Pt2Sn3 (P21/m), +3% biaxial strain in the (010) plane; r2SCAN meta-GGA; cell length a 6.788 Å; lattice parameter b 3.787 Å; lattice parameter c 9.055 Å; D_calc 10.68 g/cm3; mean nearest-neighbour (NN) spacing 2.695 Å; smallest first-neighbour distance of platinum 2.674 Å
Mn4SSe2Te (Pmm2), at 2 GPa; DFT (PBEsol); cell length a 4.011 Å; lattice parameter b 8.152 Å; lattice parameter c 5.704 Å; D_calc 4.784 g/cm3; mean nearest-neighbour (NN) spacing 2.421 Å; Mn-site bond length averaged over the 4 nearest neighbours 2.481 Å
Co2Cr2Nb3V (Fmm2); r2SCAN meta-GGA; cell length a 6.078 Å; lattice parameter b 6.079 Å; lattice parameter c 11.91 Å; D_calc 8.322 g/cm3; mean nearest-neighbour (NN) spacing 2.581 Å
Na2SiSe3 (Cmc21), +0.5% biaxial strain in the (001) plane; HSE06 hybrid DFT; cell length a 13.65 Å; lattice parameter b 8.134 Å; lattice parameter c 6.064 Å; D_calc 3.067 g/cm3; mean nearest-neighbour (NN) spacing 2.480 Å; smallest first-neighbour distance of sodium 2.940 Å
orthorhombic copper zinc silicon selenide, at 2 GPa; r2SCAN meta-GGA; cell length a 7.669 Å; lattice parameter b 6.707 Å; lattice parameter c 6.404 Å; D_calc 5.409 g/cm3; mean nearest-neighbour (NN) spacing 2.323 Å; smallest first-neighbour distance of zinc 2.416 Å; vs expt.: Cu2ZnSiSe4 (Pmn21): a = 7.83, b = 6.737, c = 6.449 Å (295 K, X-ray powder diffraction, on the paper's own axes); Cu2ZnSiSe4 (orthorhombic, Pmn21) at ambient pressure: density = 5.22 g/cm³ (experimental density)
ordered Mg0.25Cd0.75S (P21/m); r2SCAN meta-GGA; cell length a 6.617 Å; lattice parameter b 3.816 Å; lattice parameter c 12.67 Å; D_calc 5.165 g/cm3; mean nearest-neighbour (NN) spacing 2.675 Å; β angle of the conventional unit cell 100.0 °
CdCu2GeTe4 (I-4), -1.5% biaxial strain in the (001) plane; r2SCAN meta-GGA; cell length a 6.033 Å; lattice parameter c 12.48 Å; D_calc 6.014 g/cm3; mean nearest-neighbour (NN) spacing 2.601 Å; smallest first-neighbour distance of tellurium 2.555 Å; distance from Te to its farthest first-shell neighbor 2.799 Å; vs expt.: unstrained CdCu2GeTe4 (stannite, I-42m): density = 6.12 g/cm³ (300 K, X-ray)
Mo2NbS3Se3 (P3m1); r2SCAN+D3(BJ); cell length a 3.289 Å; lattice parameter c 18.75 Å; D_calc 5.842 g/cm3; mean nearest-neighbour (NN) spacing 2.467 Å; smallest first-neighbour distance of sulfur 2.420 Å; distance from S to its farthest first-shell neighbor 2.443 Å
Cl2HfI4Zr (C2); r2SCAN+D3(BJ); cell length a 7.284 Å; lattice parameter b 12.40 Å; lattice parameter c 6.285 Å; D_calc 4.963 g/cm3; mean nearest-neighbour (NN) spacing 2.705 Å; β angle of the conventional unit cell 90.27 °
Cd4HgO5 (C2/m); r2SCAN meta-GGA; cell length a 11.17 Å; lattice parameter b 3.362 Å; lattice parameter c 8.248 Å; D_calc 9.017 g/cm3; mean nearest-neighbour (NN) spacing 2.355 Å; β angle of the conventional unit cell 119.7 °
alpha′-Ag3In, +2.4% uniaxial strain along [111]; r2SCAN meta-GGA; cell length a 4.204 Å; D_calc 9.802 g/cm3; mean nearest-neighbour (NN) spacing 2.943 Å; smallest first-neighbour distance of silver 2.943 Å; distance from Ag to its farthest first-shell neighbor 3.003 Å; average transverse strain -0.615 %; vs expt.: unstrained Ag3In (Pm-3m): a = 4.144 Å (diffraction)
FGaS (P3m1), at 2 GPa; HSE06+D3; cell length a 3.613 Å; lattice parameter c 4.899 Å; D_calc 3.621 g/cm3; mean nearest-neighbour (NN) spacing 1.931 Å; volumetric strain -5.495 %
In2CuMnS4 (Fmm2); DFT (PBEsol); cell length a 7.940 Å; lattice parameter b 7.954 Å; lattice parameter c 11.08 Å; D_calc 4.520 g/cm3; mean nearest-neighbour (NN) spacing 2.362 Å
Ca3In2O6 (I4/mmm), at 6 GPa; r2SCAN meta-GGA; cell length a 4.011 Å; lattice parameter c 19.01 Å; D_calc 4.842 g/cm3; mean nearest-neighbour (NN) spacing 2.097 Å; smallest first-neighbour distance of oxygen 2.036 Å; distance from O to its farthest first-shell neighbor 2.127 Å
CoRu7 (Fm-3m); DFT (PBEsol); cell length a 7.466 Å; D_calc 12.23 g/cm3; mean nearest-neighbour (NN) spacing 2.640 Å
CrOsRu4Ta6 (Immm); r2SCAN meta-GGA; cell length a 4.389 Å; lattice parameter b 6.421 Å; lattice parameter c 13.23 Å; D_calc 15.43 g/cm3; mean nearest-neighbour (NN) spacing 2.690 Å; smallest first-neighbour distance of ruthenium 2.698 Å
dipotassium hexabromoplatinate (P4/mnc), +1.5% biaxial strain in the (001) plane; DFT (PBEsol); cell length a 7.155 Å; lattice parameter c 10.57 Å; D_calc 4.620 g/cm3; mean nearest-neighbour (NN) spacing 2.680 Å; smallest first-neighbour distance of bromine 2.472 Å; distance from Br to its farthest first-shell neighbor 2.475 Å; vs expt.: unstrained K2PtBr6 (Fm-3m): density = 4.54 g/cm³
iodine(III) chloride (P-1), at 0.5 GPa; HSE06+D3; cell length a 5.492 Å; lattice parameter b 5.826 Å; lattice parameter c 8.365 Å; D_calc 3.114 g/cm3; mean nearest-neighbour (NN) spacing 2.432 Å; smallest first-neighbour distance of iodine 2.340 Å; vs expt.: ICl3 (P-1): a = 5.48 Å (X-ray diffraction, on the paper's own axes); ICl3 (triclinic, P-1) at ambient pressure: density = 3.2 g/cm³ (298 K)
Ti4FeAu3 (P4/mmm), +0.75% biaxial strain in the (110) plane; r2SCAN meta-GGA; cell length a 2.906 Å; lattice parameter c 15.02 Å; D_calc 10.98 g/cm3; mean nearest-neighbour (NN) spacing 2.731 Å; smallest first-neighbour distance of iron 2.530 Å; distance from Fe to its farthest first-shell neighbor 2.558 Å
GeHf2Pt (P21/m), +1.5% biaxial strain in the (001) plane; r2SCAN meta-GGA; cell length a 5.488 Å; lattice parameter b 3.901 Å; lattice parameter c 7.601 Å; D_calc 13.57 g/cm3; mean nearest-neighbour (NN) spacing 2.692 Å; smallest first-neighbour distance of germanium 2.636 Å
CdF6Ni (R-3), -1% uniaxial strain along [0001]; HSE06 hybrid DFT; cell length a 5.134 Å; lattice parameter c 13.69 Å; D_calc 4.546 g/cm3; mean nearest-neighbour (NN) spacing 1.831 Å; smallest first-neighbour distance of fluorine 1.771 Å; distance from F to its farthest first-shell neighbor 1.771 Å
As3Sr2Zn2 (C2/m), -2.4% biaxial strain in the (001) plane; r2SCAN meta-GGA; cell length a 15.89 Å; lattice parameter b 4.181 Å; lattice parameter c 12.00 Å; D_calc 5.411 g/cm3; mean nearest-neighbour (NN) spacing 2.678 Å; smallest first-neighbour distance of strontium 3.037 Å; vs expt.: As3Sr2Zn2 (C2/m): a = 16.212, b = 4.275, c = 11.955 Å (on the paper's own axes)
FeSi2Ta2 (P4/mbm), at 4 GPa; r2SCAN meta-GGA; cell length a 5.857 Å; lattice parameter c 4.042 Å; D_calc 11.35 g/cm3; mean nearest-neighbour (NN) spacing 2.388 Å; smallest first-neighbour distance of iron 2.255 Å; distance from Fe to its farthest first-shell neighbor 2.255 Å
Ba2Zn7Cd (P-4m2); r2SCAN meta-GGA; cell length a 4.534 Å; lattice parameter c 11.07 Å; D_calc 6.164 g/cm3; mean nearest-neighbour (NN) spacing 2.824 Å